Calculated properties

compound	space group	measured	theory	remark	heat of formation [eV atom⁻¹]
PdPt3SiGe3	I4mm, no. 107	-	PET-OMAD-S (machine-learned potential)	-	-0.5
InGaAl2O6	R3, no. 146	-	SevenNet-l3i5+D3(BJ) (machine-learned potential)	-	-2.4
Si2N2O	Cmc21	formation enthalpy = -888 kJ/mol (powder, 298.15 K, Knudsen-cell mass spectrometry)	r²SCAN	doubtful: it includes the strain energy of another functional's geometry	-1.9
2H-WSSe	P63mc	-	rSCAN	doubtful: it includes the strain energy of another functional's geometry	-0.8
Na3PN2O6	Imm2, no. 44	-	PBE+D3(BJ)	-	-1.2
CaAs3	C2/m, no. 12	-	PBEsol	-	-0.6
NaLiTaNbO6	R3, no. 146	-	PBE	-	-2.6
WHfS4	Imma, no. 74	-	r²SCAN	-	-1.1
CuAlSnO4	Imma, no. 74	-	r2SCAN+D3(BJ)	-	-1.8
CdZnSnO4	Imma	-	PBEsol	-	-1.4
NaGaSiGeO6	C2, no. 5	-	MACE-MPA-0 (machine-learned potential)	-	-2.3
HfOS	P213, no. 198	-	PBEsol	-	-2.7